{"compound": "Ta8Cr", "space_group": "I4/mmm, #139", "method": "HSE06", "theoretical VBM–CBM gap [eV]": 0.00}
{"compound": "ordered KPt2Se0.5S2.5", "space_group": "Cm, #8", "system": "in the Rb2Pt4SeS5 lattice", "method": "GW (G₀W₀@HSE06)", "theoretical VBM–CBM gap [eV]": 2.50}
{"compound": "ordered Cd0.125Hg0.125Zn0.75Te", "space_group": "Cm, #8", "method": "PBEsol0", "theoretical VBM–CBM gap [eV]": 2.00}
{"compound": "CePt4In", "space_group": "F-43m, #216", "system": "-2% equibiaxial strain in (001)", "method": "r2SCAN+SOC", "theoretical VBM–CBM gap [eV]": 0.00, "experiment": "unstrained CePt4In (cubic, F-43m): band gap = 0 eV (a metal, no gap)"}
{"compound": "krypton", "space_group": "Fm-3m, #225", "method": "HSE06+D3", "theoretical VBM–CBM gap [eV]": 8.65, "experiment": "Kr (solid, Fm-3m): band gap = 11.7 eV (from Wannier series limit, n=2 and 3 lines, optical exciton series)"}
{"compound": "beta-CuCNS", "space_group": "R3m", "system": "-2% biaxial strain in the (10-10) plane", "method": "HSEsol", "theoretical VBM–CBM gap [eV]": 3.26, "experiment": "unstrained CuCNS (beta, hexagonal (rhombohedral), R3m): band gap = 3.6 eV (powder, UV-visible absorption)"}
{"compound": "LaCoGe3", "space_group": "I4mm, #107", "system": "+1% equibiaxial strain in (001)", "method": "r2SCAN-L", "theoretical VBM–CBM gap [eV]": 0.00, "experiment": "unstrained LaCoGe3 (I4mm): band gap = 0 eV (a metal, no gap)"}
{"compound": "RbBrCl2", "space_group": "R-3m, #166", "system": "+1% equibiaxial strain in (0001)", "method": "GW (G₀W₀@PBE)", "theoretical VBM–CBM gap [eV]": 5.06}
{"compound": "WV2C", "space_group": "Cmcm, #63", "system": "in the NbV2C lattice", "method": "rev-vdW-DF2", "theoretical VBM–CBM gap [eV]": 0.00}
{"compound": "Hf2TiO5", "space_group": "Cmc2_1, #36", "system": "at 2 GPa", "method": "HSE06", "theoretical VBM–CBM gap [eV]": 1.55}
{"compound": "Ru3Co2Rh3", "space_group": "Pmm2, #25", "system": "at 7.5 GPa", "method": "PBEsol", "theoretical VBM–CBM gap [eV]": 0.00}
{"compound": "AgCdF3", "space_group": "Pm-3m, #221", "method": "RS-DDH", "theoretical VBM–CBM gap [eV]": 4.23}
{"compound": "PdS2Br6", "space_group": "P-1", "system": "on the lattice of PdSe2Br6", "method": "HSEsol", "theoretical VBM–CBM gap [eV]": 2.40}
{"compound": "K2FeSe2", "space_group": "Ibam", "method": "HSE06", "theoretical VBM–CBM gap [eV]": 1.59}
{"compound": "In4NP2Sb", "space_group": "P3m1", "system": "P3m1 order with 10% unlike pairs", "method": "HSE06", "theoretical VBM–CBM gap [eV]": 0.00}
{"compound": "Fe2NiAl2B2", "space_group": "Cmmm, #65", "method": "r2SCAN", "theoretical VBM–CBM gap [eV]": 0.00}
{"compound": "PdAg2Cu3Sn6", "space_group": "P3m1, #156", "system": "+2% strain along [0001], no Poisson relaxation", "method": "PBEsol", "theoretical VBM–CBM gap [eV]": 0.00}
{"compound": "Hf3RhCo4Ir4", "space_group": "P2/m, #10", "system": "in the Ti3RhCo4Ir4 lattice", "method": "PBEsol", "theoretical VBM–CBM gap [eV]": 0.00}
{"compound": "C2H6O6", "space_group": "P2_1/c, #14", "method": "DD-RSH-CAM", "theoretical VBM–CBM gap [eV]": 8.61}
{"compound": "Mg2ZnBN3", "space_group": "P6_3/mmc, #194", "method": "DD-PBE0", "theoretical VBM–CBM gap [eV]": 2.42}
{"compound": "In3Ba2SrAsSb2", "space_group": "Amm2, #38", "method": "HSE06", "theoretical VBM–CBM gap [eV]": 0.00}
{"compound": "Pd3Zn2In", "space_group": "P4/mmm, #123", "method": "r2SCAN", "theoretical VBM–CBM gap [eV]": 0.00}
{"compound": "MgZnBiSbN4", "space_group": "Pc, #7", "system": "-1% equibiaxial strain in (001)", "method": "r2SCAN+rVV10", "theoretical VBM–CBM gap [eV]": 1.09}
{"compound": "SrCaWO5", "space_group": "P1", "method": "LMBJ", "theoretical VBM–CBM gap [eV]": 4.74}
{"compound": "MnFe3Ni8", "space_group": "Fmmm", "method": "HSE06", "theoretical VBM–CBM gap [eV]": 0.00}
{"compound": "C6Al2Cl10N2S4", "space_group": "P-1", "system": "at 0.5 GPa", "method": "HSE06+D3", "theoretical VBM–CBM gap [eV]": 1.50}
{"compound": "ordered Ag2Sn0.5Si0.5S3", "space_group": "Cm, #8", "system": "+3% [100]/[010] shear strain", "method": "HSE06", "theoretical VBM–CBM gap [eV]": 0.95}
{"compound": "Hg4Zn2S3Te3", "space_group": "P3m1, #156", "system": "at 3 GPa", "method": "WC", "theoretical VBM–CBM gap [eV]": 0.00}
{"compound": "Cd3Zn3TeS3Se2", "space_group": "Cm", "method": "r2SCAN", "theoretical VBM–CBM gap [eV]": 1.23}
{"compound": "bcc niobium metal", "method": "LDA (VWN)", "theoretical VBM–CBM gap [eV]": 0.00, "experiment": "band gap = 0 eV (a metal, no gap)"}
{"compound": "HfSiGe2O8", "space_group": "C2/m", "method": "revTPSS", "theoretical VBM–CBM gap [eV]": 2.62}
{"compound": "VPdAu", "space_group": "Pmmm, #47", "system": "+2% uniaxial deformation along [001]", "method": "HSEsol", "theoretical VBM–CBM gap [eV]": 0.00}